Simulation summary

crystal, symmetry, case, theory, remark, result, expt.
HgGeSb₂, R3m, uniaxial strain ε = -0.8% along [0001], DFT (PBEsol), -, average Poisson strain 0.253 %, -
MnZnO₂, P3m1, (0001) plane strained biaxially by +1.5%, rigid-ion Morse (force field), -, atomic volume 13 Å³ per atom, -
C15 HfCo₂, Fd3̄m, -, r2SCAN meta-GGA, "doubtful: the average over energy may be far from the value at the Fermi level itself, and can even change the other way", density of states within about 0.2 eV of the Fermi energy 0.478 states/eV per atom; spin polarization near the Fermi level -0.42 %, -
Ag₂SeBr₆, Fm3̄m, -, DFT (PBEsol), -, theoretical min. direct gap 0.804 eV, -
delta′-Ti₂N, I4₁/amd, under 2.5 GPa pressure, LAK, -, density of states within about 0.2 eV of the Fermi energy 0.401 states/eV per atom, -
ZrN, P6₃/mmc, with the lattice vectors of NbN, r2SCAN meta-GGA, -, density of states within about 0.2 eV of the Fermi energy 0.338 states/eV per atom; Fermi velocity averaged over the Fermi surface 6.158 10⁵ m/s, -
Ga₈N₅P₃, P3m1, -, PET-OMAD-S+D3(BJ) (machine-learned potential), -, minimum optical phonon frequency ω_min at the Γ point (imaginary modes negative) 39.67 cm-1, -
Se, P3₁21, -, PET-OMAD-S+D3(BJ) (machine-learned potential), -, atomic volume 22 Å³ per atom, volume 27.26 Å³/atom (diffraction)